Computed values

We ran AFQMC on tetragonal NaInGeO4 (space group No. 82) and found that its cohesive energy (E_coh) is 4.530 eV per atom.

When Heusler FeCo2Sn (space group Fm-3m) is calculated with PET-OMat-S (machine-learned potential), the polycrystalline P-wave velocity is 4.882 km/s, the vt (polycrystal) is 2.244 km/s and the elastic Debye temperature θD is 316.7 K.

We ran PET-MAD-S 1.6 (machine-learned potential) on tetragonal In2GeTe (space group No. 122) (-1.6% (001) biaxial strain) and found that its atomic volume is 32.0 Å^3/atom.

When Sn2PbSiO8 (space group Cmm2) is calculated with PBEsol, the vt (polycrystal) is 3.494 km/s and the elastic Debye temperature θD is 516.0 K.

When θ-aluminium oxide (space group No. 12) (+0.8% axial strain in the [100] direction) is calculated with r2SCAN, the atomic volume is 9.4 Å^3/atom. As measured, unstrained Al2O3 (C2/m) has a volume of 9.37 Å³/atom (diffraction).

We ran HISS on monoclinic CuPdAg4 (space group No. 12) and found that its N(E) within ~0.2 eV of EF is 0.246 states/eV per atom.

We ran PBEsol+SOC on cubic RhIn2 (space group No. 225) and found that its calculated band-gap energy is 0.00 eV.

When cubic In3Li (space group No. 221) (constrained to the In3Ga lattice) is calculated with PBEsol (remark: doubtful: two programs disagree under PBEsol), the EPC constant λ is 0.829.

When LaLuNiCu (space group Amm2) is calculated with r2SCAN, the calculated band-gap energy is 0.00 eV.

We ran r2SCAN on rhombohedral TiV3O6 (space group No. 146) and found that its net spin moment is 0.70 μ_B/atom.

We ran PET-MAD-S 1.6+D3(BJ) (machine-learned potential) on Ca2Mg2PAsI2 (space group P2/m) and found that its Hill shear modulus is 25.12 GPa, its Young's modulus E in the Hill approximation is 61.36 GPa, its highest zone-center phonon frequency of the computed cell is 336.7 cm^-1, its ν (Hill average) is 0.222, its polycrystalline P-wave velocity is 4.351 km/s and its vt (polycrystal) is 2.602 km/s.

When rhombohedral Hg3Zn4Se7 (space group No. 146) is calculated with PBEsol, the atomic volume is 24.9 Å^3/atom.

We ran WC on cubic Gd3GaO (space group No. 221) (remark: not the ground state) and found that its N(E) within ~0.2 eV of EF is 1.027 states/eV per atom, its DOS spin polarization near EF is -51.02 % and its largest on-site spin moment is 6.919 μB.

We ran HSE06 on rhombohedral MgCd4SSe4 (space group No. 160) and found that its formation enthalpy is -0.90 eV per atom.

We ran MS0 on SrMn2As2 (space group P-3m1) (on the lattice of SrMn2P2) and found that its net spin moment is 1.26 μ_B/atom.

We ran r2SCAN on hexagonal BaRuTe (space group No. 187) and found that its atomic volume is 29.1 Å^3/atom.